First-principles data

Compound  Space group  Case  Functional  Volume [Å³/atom]  experimental value
TiMo$_7$  Cmmm  ε$_{biax}$ = -2% in the (100) plane  r²SCAN  15.3  -
Li$_4$CrFe$_3$O$_8$  P2/m  ε$_{biax}$ = -1.6% in the (001) plane  rigid-ion Morse (force field)  8.5  -
CaMgSb  I4/mmm  -  DFT-LDA  25.3  -
Hf$_4$AlC$_2$Te  P$\bar{6}$m2  -  r²SCAN  17.0  -
CO$_2$  Pbcn  ε$_{biax}$ = -1.5% in the (100) plane  PET-MAD-S 1.6+D3(BJ) (machine-learned potential)  14.2  unstrained CO2 (Pa-3): volume 14.82 Å³/atom (150 K, diffraction)
NbW$_5$Mo  Fmm2  ε$_{biax}$ = +2% in the (010) plane  GGA-PBEsol  16.2  -
SrHg2Ga2  P4/nmm  +2% biaxial strain in the (110) plane  PET-OMat-S (machine-learned potential)  25.5  -
Cu$_2$Al$_5$  I4/mmm  ε$_{biax}$ = -0.75% in the (100) plane  r²SCAN  14.3  -
CdMg3Se2Te2  R3m  at 2 GPa  SevenNet-0 (machine-learned potential)  29.8  -
ScAsSb  P4/nmm  -  GGA-PBEsol  21.8  -
CdZnTiSe$_4$  I$\bar{4}$  -  r²SCAN  26.7  -
TlPbGeO$_3$F  P$\bar{6}$m2  10 GPa  PET-OMAD-S (machine-learned potential)  16.8  -
FeCoMn  Pnma  -  PET-OMat-S (machine-learned potential)  10.3  -
Mg$_2$Al$_2$Se$_5$  P$\bar{3}$m1  -  HSE06+D3  23.1  -
Ga$_8$Te$_5$Se$_3$  Pm  Pm ordering, 47% unlike pairs  PET-OMat-S+D3(BJ) (machine-learned potential)  28.0  -
Y$_3$Ru$_2$In  P4/mmm  -  r²SCAN  21.9  -
Rb$_2$NiCl$_5$  I4mm  -  DFT-LDA  25.8  -
NiAu2  Cmcm  -  r²SCAN  15.2  -
RhGa$_2$Al$_6$  P$\bar{6}$2m  -  HSE12s  16.3  -
AuCoO$_2$  P6$_3$/mmc  uniaxial [0001] strain of -1.5%  GGA-PBEsol  10.7  -
In2Sn5  R-3m  -  PET-OMat-S (machine-learned potential)  28.3  -
Co$_4$Ni$_3$Ga  I4/mmm  -  GGA-PBEsol  10.7  -
SrI$_2$  R$\bar{3}$m  -  r²SCAN+D3(BJ)  45.9  SrI2 (Pbca): volume 41.18 Å³/atom (diffraction)
Co$_2$AuSn$_4$  R$\bar{3}$m  -  r²SCAN  19.3  -